First-principles data

yttrium thallium zirconium telluride (Y3Tl3ZrTe8) in R-3m, No. 166 by PBEsol → formation energy -0.98 eV/atom
intermetallic Lu2Mn3NiGa4 in C222, No. 21 by PBEsol (remark: not the ground state; without LO-TO splitting) → highest zone-center phonon frequency 300 cm-1
low-pressure Mg3BN3, -3% equibiaxial strain in (0001) by PBEsol → volume 11.8 Å³/atom; vs experiment: unstrained Mg3BN3 (P63/mmc): volume = 12.46 Å³/atom (diffraction)
intermetallic Ti2Ag in I4/mmm, No. 139, -1.5% [001] uniaxial strain by WC (remark: without LO-TO splitting) → highest zone-center phonon frequency 301 cm-1